Simulation summary

When RuIrAs3S [#2] is calculated with r²SCAN, the formation energy from the elements is -0.54 eV per atom.
When RhSbBr [#198] is calculated with the learned potential PET-MAD, at its own relaxed structure and not DFT's, the average atomic volume at the MLIP-relaxed geometry is 22.47 Å3/atom, the formation energy of the structure optimised solely with a machine-learnt potential is -0.341 eV per atom and the energy above hull (E_hull) from relaxation with only a machine learning interatomic potential is 225 meV atom⁻¹.
We ran r²SCAN on KCd4As3 (potassium cadmium arsenide) [#166] and found that its mean atomic volume is 26.4 Å3/atom. Experiment gives KCd4As3 (R-3m) a volume of 25.91 Å³/atom (200 K, diffraction).
When Mg3Al4Si3N10 [#1] is calculated with HSE, the calculated band gap is 5.40 eV.
When ordered PtSn0.5Si0.5 [#59] (compare: mixture) is calculated with PBEsol against the same mixture, the energy above the competing phase assemblage at the GGA-PBEsol level is 33 meV atom⁻¹.
When Mg3SnP2Te2 [#115] is calculated with r²SCAN, the formation energy from the elements is -0.69 eV per atom.
When NiMnS2 (nickel manganese sulfide) [#166] (transition: Curie) is calculated with r²SCAN fit to orders, Monte Carlo, the Curie temperature from energy mapping is 578 K.
When MoO(OH) [#31] is calculated with r²SCAN, the largest atom-resolved magnetic moment is 1.39 Bohr magnetons, the saturation magnetisation μ_0M_s is 0.00 T and the energy advantage of parallel spin alignment over the best alternative arrangement is -324 meV per magnetic atom.
When Pr2MgPtO6 (praseodymium magnesium platinum oxide) [#14] is calculated with r²SCAN (remark: 4f moments left out), the net magnetic moment μ is 0.00 Bohr magnetons per atom.
When LiPaO3 (lithium protactinium oxide) [#59] is calculated with r²SCAN, the net magnetic moment μ is 0.00 Bohr magnetons per atom.
We ran vdW-DF3-opt2 on Pb3CdCl8 (lead cadmium chloride) [#166] and found that its mean atomic volume is 28.9 Å3/atom.
When Li2TlN (lithium thallium nitride) [#225] is calculated with r²SCAN, the formation energy from the elements is 0.37 eV per atom.
When La4Cr2O4I9 [#12] is calculated with r²SCAN+U, the formation energy from the elements is -2.15 eV per atom.
We ran GGA-PBE on Rb2NaLuCl6 (rubidium sodium lutetium chloride) [#225] and found that its calculated lowest direct bandgap is 5.02 eV.
We ran r²SCAN on NaPr2RuO6 [P21/c] and found that its crystallographic density Dx is 6.38 g/cm^3 and its ΔE vs. competing phases is -38 meV atom⁻¹.
When RbP2N3S [#12] is calculated with r²SCAN+rVV10, the mean atomic volume is 17.3 Å3/atom.